formula, space group, case, theory, remark, result, measured
monoclinic HfO2, P21/c, +3% biaxial strain in the (001) plane, DFT (PBEsol), doubtful, directionally averaged hole effective mass (harmonic mean) 2.574 m_0, -
shandite Ni3Sn2S2, -, biaxially strained by +0.5% in the (10-10) plane, DFT (PBEsol), -, lattice constant c 13.11 Å; density ρ 7.135 g/cm^3; ⟨d_NN⟩ 2.316 Å; distance from tin to the closest atom in its first coordination shell 2.682 Å; longest Sn–neighbour distance in the first coordination sphere 2.871 Å; lattice strain perpendicular to the (10-10) planes -0.479 %, "unstrained Ni3Sn2S2 (rhombohedral, R-3m): density = 6.97 g/cm³ (calculated from X-ray cell); unstrained Ni3Sn2S2 (shandite, rhombohedral, R-3m): a = 5.468, c = 13.192 Å (293 K, hexagonal setting, powder XRD)"
Sn4C9Si3, "P3m1, trigonal", P = 4 GPa, rVV10, -, cell volume per atom 12.7 Å³ per atom, -
TiGeSi2O8, Immm, "+2% biaxial strain in the (100) plane, other dimensions held", DFT (PBEsol), -, theoretical minimum direct band gap 1.600 eV, -
CsSnBrI2 perovskite, P4/mmm, -, r2SCAN+rVV10, -, average electron effective mass 0.09 m_0, -
ordered TiSi0.75Ge0.25, "Fmmm, orthorhombic", +1.2% uniaxial strain parallel to [001], LAK, -, theoretical band gap E_g 0.00 eV, -
Ag2Cu2Cl3Br, Pmm2, -, MACE-MPA-0 (machine-learned potential), without LO-TO splitting, ω_max(Γ) 181 cm⁻¹, -
2H-silicon carbide, "P6_3mc, hexagonal", -0.5% uniaxial strain parallel to [0001], DFT (PBE), -, a-axis length 3.093 Å; lattice constant c 5.049 Å; density ρ 3.184 g/cm^3; ⟨d_NN⟩ 1.892 Å; distance from carbon to the closest atom in its first coordination shell 1.892 Å; longest C–neighbour distance in the first coordination sphere 1.900 Å, "unstrained SiC (2H wurtzite, P63mc): density = 3.2 g/cm³ (single crystal, X-ray density, X-ray diffraction); unstrained SiC (2H, P63mc): a = 3.08 Å (approximate value)"